Computed values

We ran HSE06 on cubic ZnV₃O₄ [Pm3̄m, No. 221] and found that its largest atomic moment is 2.21 μB, its magnetisation is 0.00 T and its lead of parallel spins over the best other order is -270 meV per magnetic atom.
When FeNb6O4 [P4/mmm] is calculated with PBEsol, the shear modulus is 103 GPa and the Young's modulus is 267 GPa.
When tetragonal La₂Co₂S₅ [P4̄m2, No. 115] is calculated with r2SCAN+rVV10, the volume is 22.3 Å³ per atom.
We ran r2SCAN on cubic ScAgSn [F4̄3m, No. 216] (no spin) and found that its energy of formation is -0.48 eV per atom.
When BiGaO2(CO3) [P-1] is calculated with r2SCAN+rVV10, the net moment is 0.00 μB per atom.
When the (101̄0) surface plane of rhombohedral Fe₈Si [R3̄, No. 148] is calculated with r2SCAN, the surface energy is 2.42 J/m².
We ran r2SCAN+rVV10 on arsenopyrite-type rhodium diphosphide and found that its density is 6.08 g/cm³, its energy above competing phases is -46 meV/atom and its cohesive energy is 5.05 eV/atom. As measured, RhP2 (P21/c) has a density of 6.12 g/cm³ (arsenopyrite, 298 K).
We ran r2SCAN+rVV10 on NiTe7O15 [P1] and found that its net moment is 0.00 μB per atom.
When monoclinic CoGaTaS₅ [P2₁/m, No. 11] is calculated with r2SCAN+rVV10, the energy of formation is -0.85 eV per atom.
We ran r2SCAN+rVV10 on trigonal YbSiBr₆ [P3̄, No. 147] and found that its net moment is 0.00 μB per atom.
We ran HSE06 on clinopyroxene magnesium metagermanate [C2/c, No. 15] and found that its calculated band gap is 4.59 eV. In experiments on MgGeO3 (Pbca), the optical gap is 5.68 eV (polycrystal, 295 K, diffuse reflectance).
When monoclinic SrTaCu₂As₃ [P2₁/c, No. 14] is calculated with r2SCAN, the calculated band gap is 0.26 eV.